compound & symmetry & system & method & mean atomic volume [Å^3/atom] & observed \\
\hline
GaAl2Sb3 & No. 156 & - & LDA & 28.2 & - \\
CsCl-type rhodium aluminide & - & - & PBE & 13.6 & - \\
HfTiSe4 & No. 11 & ordering with P21/m symmetry, 50% of pairs unlike & PBE & 22.2 & - \\
palladium & No. 225 & - & r2SCAN & 15.1 & volume 14.71 Å³/atom (diffraction) \\
silver metavanadate & No. 227 & - & r2SCAN & 12.0 & AgVO3 (C2/c): volume 14.08 Å³/atom (diffraction) \\
SrCoSO2 & No. 123 & - & PET-OMat-S (machine-learned potential) & 15.1 & - \\
PdPtNi2Si4 & Pm & - & r2SCAN & 13.5 & - \\
scandium aluminate & No. 15 & - & rigid-ion Morse (force field) & 9.8 & ScAlO3 (Pnma): volume 9.30 Å³/atom (283 K, diffraction) \\
SrBiCuSe3 & Cmcm & - & PBE & 25.8 & - \\
SnGeSi4 & No. 20 & - & PBEsol & 22.5 & - \\
Zn8Se7Te & No. 160 & - & PBEsol & 23.1 & - \\
rock-salt titanium mononitride & - & - & LDA & 9.1 & volume 9.51 Å³/atom (diffraction) \\
CsCl-type YMg & - & - & PET-MAD-S 1.6 (machine-learned potential) & 27.8 & volume 27.20 Å³/atom (diffraction) \\
W3GeSi5 & No. 42 & external pressure of 10 GPa & PBEsol & 13.1 & - \\
Ga5NP2As2 & R3m & - & PBE & 20.1 & - \\
WMoTe4 & No. 187 & - & LDA & 23.8 & - \\